Calculated properties

With DFT-PBEsol, we obtain for Ni4Nb2TaHfSi8 (space group I4mm) (NM calculation) a unit-cell edge length a of 5.052 Å, a c-axis lattice parameter of 17.21 Å, a crystallographic density D_x of 7.598 g cm⁻³ and a mean nearest-neighbour distance of 2.440 Å.

Calculations on NiAl (space group C2/m) (biaxially strained by +1.5% in the (001) plane) with MACE-MPA-0 (machine-learned potential) yield a V/N of 13.3 Å^3/atom. Experimentally, unstrained NiAl (Pm-3m) has a volume of 11.96 Å³/atom (diffraction).

With optB88-vdW, we obtain for Fe8Al (space group I4/mmm) an average DOS within approximately ±0.2 eV of the Fermi level of 0.935 states/eV per atom, a spin polarization near the Fermi level of 34.24 % and a maximum spin magnetic moment on a single atom of 2.057 μB.

Calculations on FeMoSrP2 (space group I-4m2) with TPSS yield a ΔH_f of -0.68 eV per atom.